{"compound": "boron nitride (BN)", "space_group": "P6_3/mmc", "system": "+1.2% biaxial strain in the (0001) plane", "method": "GW (G0W0 from PBEsol)", "theoretical energy band gap [eV]": 5.10, "lab value": "unstrained BN (hexagonal, P63/mmc): band gap = 6.4 eV (approximate)"}
{"compound": "monoclinic KO3Cl", "space_group": "P21/m", "method": "PBEsol+D3(BJ)", "theoretical direct gap E_g,dir [eV]": 5.405, "lab value": "band gap = 8.0 eV (reflection and photoemission yield spectra)"}
{"compound": "LuYFe4", "space_group": "F-43m", "method": "r2SCAN+rVV10", "theoretical energy band gap [eV]": 0.00}
{"compound": "sodium manganese(III) oxide (NaMnO2)", "space_group": "P-1", "system": "-3.6% biaxial strain in the (001) plane", "method": "r2SCAN meta-GGA", "theoretical energy band gap [eV]": 1.82}